Calculations on WAs (tungsten arsenide) (I41md, tetragonal) with r2SCAN meta-GGA yield a formation enthalpy of 0.15 eV/atom.

With r²SCAN+SOC, we obtain for a sheet of HfSe2 (-0.5% biaxial strain in its plane) a strain energy Es of 0.717 meV per atom and an avg. in-plane σ2D (tension > 0) of -0.596 N/m.

Calculations on Sc2InAlN4 (scandium indium aluminum nitride) (P3m1, trigonal) with PW91 yield a computed bandgap energy of 1.68 eV.

With GGA-PBEsol, we obtain for Pb4Te2SeS (Cm, monoclinic) a V/N of 29.4 Å³ per atom.

In the lab, unstrained Cu2S (P43212) shows a volume of 15.02 Å³/atom (diffraction). Calculations on Cu2S (copper(I) sulfide) (Pn-3m, cubic) ((001) biaxial strain, ε = +1.5%) with r2SCAN meta-GGA yield a V/N of 19.7 Å³ per atom.

As measured, InP (F-43m) has a volume of 25.03 Å³/atom (diffraction). With r²SCAN+D3(BJ), we obtain for WZ indium phosphide a V/N of 25.4 Å³ per atom.

With HSE06@PBE, we obtain for In6WO12 (indium tungsten oxide) (R-3, rhombohedral) (-0.5% strain applied along the [1-100] axis) a computed bandgap energy of 3.59 eV.

Calculations on Zn4SnSiO8 (C2/m) with HSE06@PBE yield a computed direct gap Eg,dir of 3.300 eV.

Measurements on BaTiO3 (P4mm) find a band gap of 3.2 eV (tetragonal, approximate). Calculations on tetragonal barium titanate (P4mm, tetragonal) with GGA-PBE yield a computed bandgap energy of 1.85 eV.

With GGA-PBE, we obtain for ZnSiO3 (Ibam) (started as C2/c) a shear sound speed (polycrystalline) of 3.030 km/s and a Debye temperature ΘD from the average sound velocity of 418.9 K.

With r2SCAN meta-GGA, we obtain for the Ag-Zn-Pb compound Ag3Zn3Pb2 (Pmm2, orthorhombic) a formation enthalpy of 0.10 eV/atom.

Calculations on AlB3N4 (Imm2) (at 3 GPa) with r2SCAN meta-GGA yield a computed bandgap energy of 3.54 eV.

Calculations on AlGaAs2 (aluminum gallium arsenide) (P-4m2, tetragonal) (under biaxial strain of +1.6% in the (001) plane, other dimensions fixed) with r2SCAN meta-GGA yield a computed bandgap energy of 1.38 eV.

With vdW-DF-cx, we obtain for CsAu3O2 (cesium gold oxide) (P-3m1, trigonal) ((10-10) biaxial strain, ε = -2.25%) (remark: doubtful: it relaxed to a cell whose proportions differ from the given one's by over 8%) a CBM effective mass of 0.64 m0.

When Mo (Im-3m) is measured, the volume is 15.57 Å³/atom (diffraction). With revPBE, we obtain for hexagonal close-packed molybdenum a V/N of 16.3 Å³ per atom.

As measured, unstrained Zr (hexagonal, P63/mmc) has a band gap of 0 eV (a metal, no gap). With GGA-PBE, we obtain for α-zirconium (P63/mmc, hexagonal) (+1% strain applied along the [11-20] axis) a computed bandgap energy of 0.00 eV.